WSe2, sheet, +4% biaxial strain in its plane | GFN1-xTB (tight binding) | theoretical smallest valence-to-conduction band gap at the same k-point 1.495 eV
As4 Ca4 Ga1 Li1 (Cm), [001] axis strained by +2.4%, remaining dimensions unchanged | HSE06@PBE | theoretical smallest valence-to-conduction band gap at the same k-point 0.802 eV
Ge1 S3 Se1 Sn1 (P1) | r2SCANh | theoretical smallest valence-to-conduction band gap at the same k-point 2.813 eV
As1 Ga1 | PBEsol | theoretical smallest valence-to-conduction band gap at the same k-point 0.428 eV [measured: band gap 1.43 eV (bulk)]
Al1 As2 B3 N2 (Pmm2) | HSEsol | theoretical smallest valence-to-conduction band gap at the same k-point 1.621 eV
rutile GeO2 (P42/mnm) | SCAN | theoretical smallest valence-to-conduction band gap at the same k-point 1.721 eV [measured: band gap 4.68 eV (rutile, 10 K, optical absorption)]
As1 Ca2 Cl1 (P3m1) | HSE06@PBE | theoretical smallest valence-to-conduction band gap at the same k-point 2.381 eV
MgZnO2 (P-4m2), at 15 GPa | LDA | theoretical smallest valence-to-conduction band gap at the same k-point 2.144 eV [measured: MgZnO2 (alloy, P63mc): band gap 4.5 eV (film)]